Simulation summary

| crystal | symmetry | system | theory | result | expt. |
|---|---|---|---|---|---|
| CdHg$_5$Te$_6$ | P1, No. 1 | - | PBEsol | cell length a 4.511 Å; cell length b 7.835 Å; c-axis length 11.09 Å | - |
| GaAlN2 | P3m1 | - | r²SCAN | cell length a 3.144 Å; c-axis length 10.18 Å | - |
| β-Li$_3$PO$_4$ | Pmn2$_1$, No. 31 | - | r²SCAN | cell length a 6.076 Å; cell length b 5.204 Å; c-axis length 4.816 Å | a = 6.13, c = 4.87 Å (powder X-ray diffraction, on the paper's own axes) |
| Ga$_2$AlAs$_3$ | P3m1, No. 156 | - | PBE | cell length a 4.059 Å; c-axis length 20.05 Å | - |
| HfSiO$_4$ | P6$_3$mc, No. 186 | In substituting for Hf, doped with 16.7% indium | PBE | cell length a 5.855 Å; c-axis length 9.530 Å; average distance from the impurity site to the 4 nearest atoms 2.018 Å; lattice volume change on a per-atom basis 0.995 % | - |
| γ′-TaCo$_3$ | - | Sc substituting for Ta, substituted fraction x = 1/8 | PBEsol | cell length a 3.593 Å; average distance from the impurity site to the 12 nearest atoms 2.566 Å; lattice volume change on a per-atom basis 0.282 % | - |
| cubic BaSnO$_3$ | - | - | PBEsol | cell length a 4.125 Å; mass density 7.194 g/cc; mean distance to the closest neighbouring atom 2.233 Å; average distance d$_{avg}$ from Ba to the 12 nearest atoms 2.917 Å | a = 4.116 Å (cubic), density 7.24 g/cm³ |
| Hf3TiN4 | Pm-3m | Zr substituting for Ti, 1 in 4 | PBEsol | cell length a 4.452 Å; average distance from the impurity site to the 6 nearest atoms 2.280 Å; lattice volume change on a per-atom basis 1.138 % | - |
| Al$_6$As$_4$SbP | Cm, No. 8 | - | PBE | cell length a 7.071 Å; cell length b 12.26 Å; c-axis length 7.070 Å; mass density 3.529 g/cc; mean distance to the closest neighbouring atom 2.462 Å; interaxial angle β in the conventional cell 109.4 degrees | - |
| In$_3$PAsSb | Imm2, No. 44 | - | PBEsol | cell length a 4.351 Å; cell length b 4.352 Å; c-axis length 18.40 Å; mass density 5.453 g/cc; mean distance to the closest neighbouring atom 2.633 Å; shortest interatomic distance 2.583 Å | - |
| RuCo3GeSi3 | R3 | Pt substituting for Ru, 1 in 4 | PBE | cell length a 6.436 Å; c-axis length 8.016 Å; average distance from the impurity site to the 13 nearest atoms 2.661 Å; lattice volume change on a per-atom basis 0.350 % | - |
| MnHg$_2$S$_3$ | I$\bar{4}$m2, No. 119 | Se substituting for S (next to 2 Hg and 2 Mn), substituted fraction x = 1/12 | PBEsol | cell length a 4.046 Å; c-axis length 17.26 Å; average distance from the impurity site to the 4 nearest atoms 2.553 Å; lattice volume change on a per-atom basis 1.177 % | - |
| PdAs$_2$ | - | slab cut parallel to the (001) plane, ~9 Å thick | PBEsol | cell length a 5.998 Å; cell length b 5.998 Å; mean distance to the closest neighbouring atom 2.438 Å; thickness between the outermost atoms 7.023 Å | - |
| Ta$_2$Si | I4/mcm, No. 140 | Ga substituting for Si, substituted fraction x = 1/8 | PBE | cell length a 6.206 Å; c-axis length 5.096 Å; average distance from the impurity site to the 10 nearest atoms 2.653 Å; lattice volume change on a per-atom basis 0.633 % | - |
| Si$_2$CGe | P3m1, No. 156 | - | PBEsol | cell length a 3.421 Å; c-axis length 5.957 Å | - |
| InGaN$_2$ | P3m1, No. 156 | - | PBEsol | cell length a 3.354 Å; c-axis length 5.500 Å; mass density 6.587 g/cc; mean distance to the closest neighbouring atom 1.993 Å; shortest interatomic distance 1.923 Å | - |
| In2NAs | Pmn21 | under +2.4% of biaxial strain in the (001) plane (on the ordered crystal's own axes) | PBE | cell length a 3.961 Å; cell length b 7.225 Å; c-axis length 6.243 Å | - |
| Si3Ge5 | P-43m | Ga substituting for Si, 8.33% Ga | PBEsol | cell length a 5.596 Å; average distance from the impurity site to the 4 nearest atoms 2.437 Å; lattice volume change on a per-atom basis 0.439 % | - |
| KNaI$_2$ | R$\bar{3}$m, No. 166 | - | PBEsol | cell length a 4.720 Å; c-axis length 23.43 Å | - |
| ZrWS$_2$Se$_2$ | P3m1, No. 156 | - | PBE+D3(BJ) | cell length a 3.392 Å; c-axis length 12.37 Å | - |
| BiSb$_3$SeTe$_5$ | Cm, No. 8 | P substituting for Te (site 1 of 5), substituted fraction x = 1/15 | PBE+D3(BJ) | cell length a 7.308 Å; cell length b 4.210 Å; c-axis length 19.89 Å; average distance from the impurity site to the 3 nearest atoms 2.648 Å; lattice volume change on a per-atom basis -2.324 % | - |
| HgTiN$_2$ | P3m1, No. 156 | Si substituting for N (4-fold site), substituted fraction x = 1/18 | PBE | cell length a 3.507 Å; c-axis length 5.750 Å; average distance from the impurity site to the 4 nearest atoms 2.500 Å; lattice volume change on a per-atom basis 4.187 % | - |
| NaGe3P3 | Pmc21 | Li substituting for Na, 1 in 4 | LDA | cell length a 3.593 Å; cell length b 8.019 Å; c-axis length 10.12 Å; average distance from the impurity site to the 6 nearest atoms 2.852 Å; lattice volume change on a per-atom basis -2.603 % | - |
| CdZn$_2$O$_3$ | P3m1, No. 156 | Ga substituting for Cd (site 2 of 2), substituted fraction x = 1/6 | PBEsol | cell length a 3.294 Å; c-axis length 16.49 Å; average distance from the impurity site to the 4 nearest atoms 1.861 Å; lattice volume change on a per-atom basis -1.959 % | - |
| ScRu | - | slab cut parallel to the (110) plane, ~9 Å thick | PBE | cell length a 3.211 Å; cell length b 4.541 Å; mean distance to the closest neighbouring atom 2.721 Å; thickness between the outermost atoms 6.710 Å | - |
| ilmenite-type MgGeO$_3$ | - | - | PBE | cell length a 5.011 Å; c-axis length 13.93 Å; mass density 4.769 g/cc; mean distance to the closest neighbouring atom 1.921 Å; shortest interatomic distance 1.891 Å | a = 4.933, c = 13.734 Å (ilmenite type, high-pressure phase), density 4.97 g/cm³ (ilmenite) |
| In$_3$Al$_2$As$_5$ | Cm, No. 8 | P substituting for As (site 2 of 5), substituted fraction x = 1/15 | r²SCAN | cell length a 13.85 Å; cell length b 4.180 Å; c-axis length 10.25 Å; average distance from the impurity site to the 4 nearest atoms 2.515 Å; lattice volume change on a per-atom basis -0.702 % | - |
| Ga$_6$AlAs$_7$ | Cm, No. 8 | - | PBEsol | cell length a 6.940 Å; cell length b 4.007 Å; c-axis length 23.00 Å | - |
| Co2B | I4/mcm | O substituting for B, 1 in 8 | PBEsol | cell length a 4.904 Å; c-axis length 4.243 Å; average distance from the impurity site to the 10 nearest atoms 2.176 Å; lattice volume change on a per-atom basis 1.708 % | - |
| PbSn$_4$Te$_5$ | I4/mmm, No. 139 | - | r²SCAN | cell length a 4.533 Å; c-axis length 32.02 Å | - |
| GeSi7 | Amm2 | As substituting for Ge, 1 in 4 | PBEsol | cell length a 3.868 Å; cell length b 7.724 Å; c-axis length 10.91 Å; average distance from the impurity site to the 4 nearest atoms 2.425 Å; lattice volume change on a per-atom basis -0.356 % | - |
| TaTi3Si3Ge | Pmm2 | Ga substituting for Ge, 1 in 4 | r²SCAN | cell length a 3.596 Å; cell length b 4.454 Å; c-axis length 7.550 Å; average distance from the impurity site to the 12 nearest atoms 2.780 Å; lattice volume change on a per-atom basis -0.195 % | - |